Computed values

triclinic BAs3O6 (P1)
functional: HSE06 hybrid DFT
volume: 20.0 Å³/atom

trigonal Mg8Sc24B32F3 (P3m1)
functional: r2SCAN meta-GGA
volume: 13.1 Å³/atom

cubic AgCu2Hf3 (Fd-3m)
functional: r2SCAN meta-GGA
volume: 17.6 Å³/atom

Y3NiTe2 (C2/m)
functional: r2SCAN meta-GGA
volume: 27.2 Å³/atom

cubic CuBaSi (P213)
functional: DFT (PBEsol)
volume: 23.2 Å³/atom

Ti2Te3S (C2/m)
functional: r2SCAN+rVV10
volume: 25.8 Å³/atom

BiIrS (P213)
functional: r2SCAN+rVV10
volume: 19.5 Å³/atom

rhombohedral Al15AgO24 (R3)
functional: r2SCAN meta-GGA
volume: 8.7 Å³/atom

tetragonal Ag2Eu2Ca (P4/mbm)
functional: r2SCAN meta-GGA
volume: 30.4 Å³/atom

hexagonal Ta7Cu3O19 (P63/m)
functional: HSE06 hybrid DFT
volume: 11.7 Å³/atom

tetragonal NH4Rb4Mn2Cl9 (I-4m2)
functional: r2SCAN+rVV10
volume: 23.7 Å³/atom

La15Pt7Ge9 (P21/m)
functional: r2SCAN meta-GGA
volume: 26.5 Å³/atom

tetragonal MnMo7Ge8Si8 (I4mm)
functional: r2SCAN meta-GGA
volume: 14.1 Å³/atom

monoclinic Nb4Ti2N3Cl4F2 (C2/m)
functional: r2SCAN+D4
volume: 14.6 Å³/atom

hexagonal Pd6Ge2Te (P-62m)
functional: r2SCAN+rVV10
volume: 15.9 Å³/atom

tetragonal MgCa4S5 (I4/m)
functional: r2SCAN meta-GGA
volume: 22.0 Å³/atom

orthorhombic Ca4CN4 (Pnma)
functional: HSE06 hybrid DFT
volume: 15.7 Å³/atom

monoclinic Cr5Bi2O18 (C2)
functional: r2SCAN+rVV10
volume: 15.0 Å³/atom

monoclinic IrSr2NaO6 (P21/c)
functional: r2SCAN meta-GGA
volume: 13.4 Å³/atom

GaTaW8Se3S15 (P-3m1)
functional: r2SCAN+rVV10
volume: 20.3 Å³/atom

rhombohedral PdCaF6 (R-3)
functional: r2SCAN meta-GGA
volume: 14.2 Å³/atom
experiment: volume = 14.18 Å³/atom (diffraction)

HfBe2 (P63/mmc)
functional: r2SCAN meta-GGA
volume: 13.1 Å³/atom

tetragonal Pb2MnHf2 (I4/mmm)
functional: r2SCAN meta-GGA
volume: 23.8 Å³/atom

hexagonal Mo3VAl8N16H8 (P63/mmc)
functional: r2SCAN meta-GGA
volume: 9.4 Å³/atom